DFT results

Calculations on BiAg3Se4 in No. 25 with hybrid DFT (HSE06) (remark: doubtful: it includes the strain energy of another functional's geometry) yield an energy difference ΔE with respect to the I-42m ordered configuration of 77.77 meV atom⁻¹.

With DD-r²SCANH, we obtain for AgLi3H4Se4 in No. 3 a computed band gap of 4.35 eV.

Calculations on Pb3HgTe4 in C2/c (P1 order with 42% unlike pairs) with GFN1-xTB (tight binding) yield an incompressibility of 86 GPa.

With DFT (PBEsol), we obtain for PtZr3Hf3Sb2 in No. 189 (+0.5% (11-20) biaxial strain) a volume of 21.1 A^3/atom.

Calculations on Ni3Pt4CoSi4 in No. 6 with DFT (r2SCAN) yield an E_f of -0.56 eV atom⁻¹.

Calculations on PbFe3Te2 in No. 194 with rVV10 yield a minimum optical phonon frequency ω_min at the Γ point (imaginary modes negative) of 18.64 cm-1.

With PET-OMat-S (machine-learned potential), we obtain for PbCu3 in No. 59 a G_VRH of 17.70 GPa, a Hill Young's modulus E_H of 49.00 GPa, a polycrystalline Poisson's ratio ν (Hill average) of 0.384, a v_L (polycrystal) of 3.030 km s⁻¹, a polycrystalline transverse sound velocity of 1.315 km s⁻¹ and a θ_D from the mean sound velocity of 175.0 K.

Calculations on barium tin oxide in No. 148 with rigid-ion Morse (force field) yield a volume of 16.2 A^3/atom. Experiment gives BaSnO3 (Pm-3m) a volume of 13.87 Å³/atom (diffraction).

With hybrid DFT (HSE06), we obtain for Pb3STeSe in C2/m (+1.2% biaxial strain in the (100) plane) a computed band gap of 0.80 eV.

Calculations on bismuth(III) phosphate in No. 63 with PET-MAD-S 1.6 (machine-learned potential) yield a volume of 14.3 A^3/atom. As measured, BiPO4 (P21/m) has a volume of 13.44 Å³/atom (diffraction).

Calculations on Fe2Y4Cd3 in No. 10 (ferromagnetic (010) sheets with alternating magnetization) with DFT (PBEsol) yield a volume of 22.0 A^3/atom.

Calculations on Ni4CrZrTe6 in No. 6 (fixed ZrTiNi4Te6 cell) with r²SCAN+rVV10 (remark: doubtful) yield an electronic density of states near the Fermi level (within about 0.4 eV) of 0.694 states/eV per atom, a spin polarisation in the vicinity of the Fermi level of 22.50 % and a largest atomic spin magnetic moment of 3.198 Bohr magnetons.

Calculations on Mn2Ba3O3S4 in No. 173 (fixed Ba3V2O3S4 cell) with r²SCAN+rVV10 yield a magnetic moment per atom of 0.50 μB per atom.

Calculations on CuV6TeSe in No. 174 with HISS+SOC yield an electronic density of states near the Fermi level (within about 0.2 eV) of 0.321 states/eV per atom.

Calculations on BiSnAg in No. 215 with SevenNet-0 (machine-learned potential) yield an E_f of 0.01 eV atom⁻¹.

With rSCAN, we obtain for ordered IrGa0.2Al0.8 in No. 123 a volume of 13.5 A^3/atom.

Calculations on SiSb4Se7 in No. 164 with hybrid DFT (HSE06) (remark: doubtful) yield a computed lowest direct bandgap of 0.363 eV.

Calculations on α-quartz SiO2 in P3221 with DFT (r2SCAN) yield a computed lowest direct bandgap of 6.876 eV. When SiO2 (P42/mnm) is measured, the optical gap is 8.75 eV (single crystal, 290 K, optical absorption threshold).

With DFT (LDA), we obtain for ordered TiS1.5Te0.5 in No. 156 an electronic density of states near the Fermi level (within about 0.2 eV) of 0.364 states/eV per atom.

Calculations on ordered Ba1.5Ca0.5LaN2 in No. 6 (3 GPa) with BEEF-vdW yield a computed band gap of 0.00 eV.

With DFT (r2SCAN), we obtain for GaFeMnW in No. 216 a cell parameter a of 5.825 Å, a calculated density of 12.24 g/cm3 and a mean nearest-neighbour distance of 2.522 Å.

Calculations on ordered InP0.5As0.5 in No. 6 with PET-MAD-S 1.6 (machine-learned potential) yield a G_VRH of 26.75 GPa, a Hill Young's modulus E_H of 69.89 GPa, a polycrystalline Poisson's ratio ν (Hill average) of 0.306, a hardness (Vickers, empirical estimate) of 4.039 GPa, a v_L (polycrystal) of 4.313 km s⁻¹ and a polycrystalline transverse sound velocity of 2.278 km s⁻¹.

Calculations on PbSi8C in No. 160 with GFN1-xTB (tight binding) yield a volume of 21.3 A^3/atom.

With DFT (PBEsol), we obtain for InMn5 in No. 65 (uniaxial strain ∥ [010]: -1%) a volume of 12.3 A^3/atom.

Calculations on In2ZnTi3 in No. 123 with PET-MAD-S 1.6 (machine-learned potential) (remark: without LO-TO splitting) yield a highest optical phonon frequency at Γ of 231 cm-1.

Calculations on Pt2Cu3Ag2 in R3m with PET-OMAD-S (machine-learned potential) yield an incompressibility of 167 GPa.

With PBEsol+SOC, we obtain for Heusler MnCo2Si in Fm-3m (-2.4% biaxial strain in the (001) plane) a magnetic moment per atom of 1.25 μB per atom. When unstrained MnCo2Si (L2_1 full Heusler, Fm-3m) is measured, the saturation moment per atom is 1.268 μB (4 K, neutron diffraction).

Calculations on ordered TiSe1.5Te0.5 in No. 187 (uniaxial strain ∥ [0001]: -2.4%) with rev-vdW-DF2 yield an electronic density of states near the Fermi level (within about 0.4 eV) of 0.671 states/eV per atom and a longitudinal stress in uniaxial tension (+) or compression (−) of -1.165 GPa.

Calculations on CoPtGeSi in No. 99 with hybrid DFT (HSE06) (remark: doubtful: a missing or small moment may come from starting with too little spin, or none) yield an E_f of -0.21 eV atom⁻¹.

With DFT (PBEsol), we obtain for Sn3Ge3SeS3Te2 in No. 1 (P1 ordering, 38% unlike pairs) an E_f of -0.29 eV atom⁻¹.

Calculations on AlGaTl3Sb5 in No. 44 with DFT (r2SCAN) yield a cell parameter a of 4.564 Å, a unit cell dimension b of 4.565 Å, a unit cell dimension c of 32.53 Å, a calculated density of 6.462 g/cm3, a mean nearest-neighbour distance of 2.770 Å and a min. Ga–1NN distance of 2.707 Å.

Calculations on In2ZrCl6 in P-31m with r²SCAN+rVV10 (remark: doubtful) yield an effective mass of electrons of 1.94 mₑ.